## PdTi3Se6 [No. 148]
r2SCAN+rVV10 results
atomic volume: 20 Å3/atom

## La2ThS5 [Pnma]
DFT-r2SCAN results
elastic shear modulus: 38 GPa
tensile modulus: 98 GPa

## Cu2MgSnTe4 [I-42m]
AMSET without the carriers' screening of phonons (r2SCAN's bands fitted to HSE06's, with spin-orbit coupling) results
Seebeck coefficient calculated with AMSET at 600 K and an electron concentration of 10¹⁹ cm⁻³: -300 uV/K
Fröhlich scattering rate for electrons in the pristine material at 600 K: 26.6 per ps

## CuSnF6 [No. 2]
Boltzmann equation in the hybrid HSE06 results
off-diagonal fraction κOD/κL at room temperature from phonon Boltzmann transport at the HSE06 level: 11.53 %
average frequency-normalised phonon broadening at room temperature at the HSE06 level: 4.0 %

## NbVB3 [Cmcm], (131) surface
DFT-r2SCAN results
γ_surf: 2.6 J m⁻²

## M'-type YTaO4
r2SCAN+rVV10 results
calculated density: 7.61 g/cc
decomposition energy (negative if stable): -72 meV/atom
cohesion energy: 7.63 eV per atom
measured: YTaO4 (M' monoclinic, P2/c): density 7.55 g/cm³ (lightly doped phosphor)

## Ti2Mo3 [I4/mmm]
DFT-r2SCAN results
atomic volume: 16 Å3/atom

## Na2Mg3Mo4O16 [No. 1]
r2SCAN, without spin-orbit coupling, at 300 K results
m*_DOS,e: 8.24 m_e
hole DOS mass: 13.69 m_e

## AgCuAl2S4 [No. 82]
rev-vdW-DF2 results
magnetization M: 0.0 Bohr magnetons per atom

## Pt3Se4 [No. 12]
r2SCAN+D4 results
calculated density: 10.34 g/cc
decomposition energy (negative if stable): 220 meV/atom
Fermi-level density of states: 0.13 per eV per atom

## LaNd3Ga4O12 [No. 6]
DFT-r2SCAN results
calculated density: 7.44 g/cc
decomposition energy (negative if stable): 2 meV/atom

## full-Heusler Co2MnGa
r2SCAN, for the best-conducting or the mean polarisation results
remark: above a zero of ε1 at 0.93 eV that is too damped to count
energy of the first plasmon for the polarisation of highest conductivity or averaged over polarisations: 16.21 eV

## (20-1)-oriented Bi5Cu4S10 surface [No. 12]
DFT-PBEsol results
γ_surf: 0.3 J m⁻²

## Ce6ScO12 [No. 148]
DFT-r2SCAN results
atomic volume: 15 Å3/atom

## Mg2NiTa2O8 [No. 15]
r2SCAN+U results
degree of cancellation of the positive thermal expansivity contribution by negative-γ phonon modes at room temperature (Hubbard-corrected r2SCAN): 0.00 %
r2SCAN+U full-QHA orientation-averaged linear expansion coefficient αL(300 K): 7.7 ppm/°C

## Ba3SrO4 [No. 221]
r2SCANh results
remark: without LO-TO splitting
highest-frequency Γ mode without LO–TO splitting: 239 cm^-1

## GdVO4 [I41/amd], temperature: 300
Boltzmann equation in the hybrid HSE06 results
average fractional linewidth Γ/ω at room temperature from the HSE06 phonon BTE: 1.91 %
off-diagonal fraction κOD/κL at room temperature from phonon Boltzmann transport at the HSE06 level: 4.96 %

## (11-21)-oriented Fe6Ge2B surface [No. 189]
DFT-r2SCAN results
γ_surf: 1.7 J m⁻²

## In2Pb3Bi2 [No. 58]
Meep, on r2SCAN+rVV10 results
photomask dense-line image contrast: 94.1 %
mask-induced best-focus difference between two pitches: 18.6 nm

## (101)-oriented LaRuSi3 surface [No. 107]
DFT-r2SCAN results
γ_surf: 1.5 J m⁻²

## SrGa2Te4 [No. 66]
DFT-r2SCAN results
atomic volume: 34 Å3/atom
measured: volume 32.54 Å³/atom (diffraction)

## (110)-oriented L10 MnPd surface
DFT-r2SCAN results
γ_surf: 1.8 J m⁻²

## SrCaLaBiO6 [No. 7]
an optimally tuned hybrid (PBE-based) results
tuned fraction of short-range exact exchange: 22.0 %
Wannier spread Ω of the orbital used for tuning: 1.70 Å²

## Nd4Rh2Hg5 [No. 10]
r2SCAN, with independent particles results
film k at 365 nm: 2.32
index of refraction of the film at 365 nm: 2.03

## Mn2Co21B6 [Fm-3m]
r2SCAN+DMFT at 600 K with a fixed double counting results
resistivity change with the assumed scattering rate scaled by 0.1: 13 %
paramagnetic PF (DMFT, 600 K): 0.3 μW/(cm K²)
electronic thermal conductivity κe in the paramagnetic state at 600 K from DMFT: 18.0 W m-1 K-1

## MgMn2Ga2O8 [No. 44], temperature: 300
r2SCAN+U results
remark: without scattering by spins
maximum directional κL at room temperature from the r2SCAN+U phonon Boltzmann transport equation: 19.59 W m-1 K-1
orientation-averaged κph at room temperature with all elements monoisotopic (Boltzmann transport, r2SCAN with a Hubbard U correction): 18.26 W m-1 K-1
lattice thermal conductivity along the a axis at room temperature from the Boltzmann transport equation with r2SCAN+U: 17.65 W m-1 K-1
b-axis lattice thermal conductivity κl at room temperature from Boltzmann transport theory at the r²SCAN+U level: 19.59 W m-1 K-1
c-axis lattice thermal conductivity at room temperature from the Boltzmann transport equation with r2SCAN+U: 17.16 W m-1 K-1

## CoAsS [No. 31]
DFT-HSE06 results
largest principal value of the lattice thermal conductivity tensor at room temperature (HSE06, phonon BTE): 59.15 W m-1 K-1

## Cs2N2F [No. 12]
DFT-r2SCAN results
enthalpy of formation: -1.3 eV per atom

## BaPd3Sb [Imma]
the Boltzmann equation for a metal (r2SCAN, scaled by Ziman's formula, with PBEsol's spin-orbit correction) results
Ziman resistivity ρe-ph at T = 77 K (r²SCAN plus SOC correction, if any): 7.86 uOhm cm

## CaPdIn4 [Cmcm]
r2SCAN, from the Fermi surface results
average Drude plasma frequency: 5.24 eV

## MoAs [No. 187]
phonons alone in r2SCAN, at 300 K results
electronic mean free path ℓ at room temperature from r²SCAN, with any spin–orbit coupling correction included: 9.3 nm
phonon-limited electrical resistivity at room temperature (r2SCAN, including any spin-orbit correction): 14.51 uOhm cm

## Sn2Te5 [C2/m]
DFT-r2SCAN results
calculated density: 5.63 g/cc
decomposition energy (negative if stable): 60 meV/atom
cohesion energy: 2.65 eV per atom